DFT results

ZrW2Se8 in P-3m1
functional: GFN1-xTB (tight binding)
volume: 27.4 Å³/atom

ScVSb in I4/mmm
functional: MS0
volume: 19.4 Å³/atom

K6Na6BiP3 in Cm
functional: PET-MAD-S 1.6 (machine-learned potential)
volume: 30.8 Å³/atom

Cs2AlF6 in P-3m1, at 15 GPa
functional: PET-MAD-S 1.6 (machine-learned potential)
volume: 13.5 Å³/atom

TiNbAlC in P-3m1, P-3m1 site ordering, fraction of unlike pairs = 17%
functional: SevenNet-0 (machine-learned potential)
volume: 14.4 Å³/atom

Co2Ni2In2BiSb in Pm
functional: PET-OMat-S (machine-learned potential)
volume: 17.8 Å³/atom

Al2NbVO8 in Pmma, +2.4% (001) biaxial strain
functional: HSE06
volume: 11.5 Å³/atom

Ru5CoNi2 in I4/mmm, pressurized to 4 GPa
functional: PBEsol
volume: 12.1 Å³/atom

Ni2CuIn5 in Imm2, pressurized to 4 GPa
functional: PET-OMAD-S (machine-learned potential)
volume: 18.3 Å³/atom

ordered Al0.5Ga0.5Te in Cm, -3% (001) biaxial strain
functional: SevenNet-l3i5+D3(BJ) (machine-learned potential)
volume: 29.7 Å³/atom

TiAu4 in I4/m
functional: SevenNet-0 (machine-learned potential)
volume: 17.5 Å³/atom

La2RuTiO6 in P4/mmm
functional: MACE-MPA-0 (machine-learned potential)
volume: 12.6 Å³/atom

C11H7N in P21, +1.5% (001) biaxial strain
functional: r²SCAN+D4
remark: doubtful: the cell isn't fully relaxed
volume: 10.2 Å³/atom
observed: unstrained C11H7N (P21): volume = 10.20 Å³/atom (100 K, diffraction)

ordered TiNBr0.5I0.5 in Pmm2
functional: rev-vdW-DF2
volume: 19.6 Å³/atom

SrCu3O4 in P4/mmm
functional: MACE-MPA-0 (machine-learned potential)
volume: 13.8 Å³/atom

VCo4Si5 in P3m1
functional: r2SCAN
volume: 12.7 Å³/atom